fcc Ca [Fm-3m]
functional: PBEsol
lattice parameter a: 5.457 Å
mass per unit volume: 1.638 g/cm³
⟨dNN⟩: 3.859 Å
average bond length from Ca to its 12 closest atoms: 3.859 Å
measured: a = 5.57 Å, density = 1.55 g/cm³ (fc cubic, 293 K)

trigonal beryllium zinc sulfide BeZn2S3 [P3m1], ε_biax = +3% in the (10-10) plane, all other strains zero
functional: PBEsol
harmonic average of the effective mass of holes over crystal directions: 0.440 mₑ
energy relative to the unstrained structure: 17.90 meV per atom
mean in-plane stress σ∥ (positive = tensile): 5.308 GPa

rhombohedral lithium yttrium selenide LiYSe2 [R-3m]
functional: r2SCAN+rVV10
computed band gap: 1.90 eV

L12 LaSn3 [Pm-3m]
functional: WC
V/N: 27.0 A^3/atom
measured: volume = 27.34 Å³/atom (diffraction)

tetragonal beryllium zinc sulfide BeZnS2 [P-4m2], +1% strain along the [100] axis, no transverse cell relaxation
functional: r2SCAN
electron effective mass: 0.41 mₑ

rhombohedral sodium thallium oxide NaTlO2 [R-3m], biaxially strained by -3% in the (0001) plane
functional: PBE0@PBE
computed smallest direct gap: 2.684 eV

rhombohedral B2PSb [R3m], uniaxial strain ∥ [0001]: +3%
functional: PBEsol
B0: 116 GPa

B2 PdCu [Pm-3m], +1% uniaxial strain along [110]
functional: r2SCAN
remark: doubtful
electronic density of states near the Fermi level (within about 0.2 eV): 0.578 states/eV per atom

tetragonal Ga2AlP2Sb [I-4m2]
functional: PBEsol
B0: 72 GPa

trigonal intermetallic RuAgCu2 [P3m1]
functional: PET-OMAD-S (machine-learned potential)
lowest zone-center optical phonon frequency (negative if imaginary): 62.72 cm-1

tetragonal intermetallic Pt2CuAg [P4/mmm]
functional: LDA (VWN)
electronic density of states near the Fermi level (within about 0.2 eV): 0.861 states/eV per atom
average electron speed at the Fermi level: 3.988 10⁵ m/s

CsCl-type CsBr [Pm-3m]
functional: LDA
B0: 21 GPa
measured: bulk modulus = 15.8 GPa (295 K, average of room-temperature measurements in Landolt-Börnstein)

rhombohedral ZnSiN2 [R3m], biaxially strained by -1.5% in the (0001) plane
functional: revPBE+D3(BJ)
V/N: 10.2 A^3/atom

rhombohedral Sr2AsBr [R-3m]
functional: WC
remark: without LO-TO splitting
highest phonon wavenumber at q = 0 (without LO–TO splitting): 160 cm-1

trigonal hafnium titanium silicide Hf2TiSi3 [P-3m1]
functional: PBE
remark: doubtful
electronic density of states near the Fermi level (within about 0.2 eV): 0.221 states/eV per atom

tetragonal ordered Mg0.5Zn0.5O [P4/mmm], shear strain of +3% between the [001] and [100] directions
functional: r2SCAN
remark: doubtful
harmonic average of the effective mass of holes over crystal directions: 0.765 mₑ